Calculated properties

Formula; Space group; Case; expt.; Method; Atomic volume [Å³/atom]
SrMn4O7; C2/c, #15; -; -; PBE+U; 15.7
ordered NiGe0.25Si0.75; P21/m, #11; -; -; GGA-PBE; 12.6
YSc2InN4; I-4m2, #119; -1% strain applied along the [001] axis; -; LDA; 12.0
HgZnS2; R3m; -; -; GGA-PBEsol; 22.2
ordered Zr0.125Ti0.875N; P2/m, #10; -; -; PET-OMAD-S (machine-learned potential); 9.6
TaMoS4; P-6m2; -; -; r2SCAN+rVV10; 18.8
Rh2O3; R-3c; +0.8% biaxial strain in the (0001) plane; -; SevenNet-0+D3(BJ) (machine-learned potential); 10.9
TiWN2; R-3m, #166; under 3 GPa pressure; -; GGA-PBEsol; 9.6
SrTiB4C4; P4/m, #83; -; -; PET-OMAD-S (machine-learned potential); 9.6
indium; Fm-3m, #225; -; In (I4/mmm): volume = 26.14 Å³/atom (diffraction); GGA-PBEsol; 25.4
Li2PtOsO6; R-3, #148; -; -; GGA-PBE; 10.2
NaMn3Co4O12; Im-3, #204; -; -; PBE+U; 9.7
AlB2-type NbB2; P6/mmm; -; -; r²SCAN; 9.3
ordered PbZr0.5Hf0.5O3; R3m, #160; -0.8% strain applied along the [0001] axis; -; r²SCAN; 14.4
CaZn3O4; I-42m; +1% uniaxial strain along [100]; -; GGA-PBEsol; 13.0
strontium titanate; P4/mbm, #127; -; SrTiO3 (Pm-3m): volume = 11.85 Å³/atom (diffraction); MACE-MPA-0 (machine-learned potential); 12.3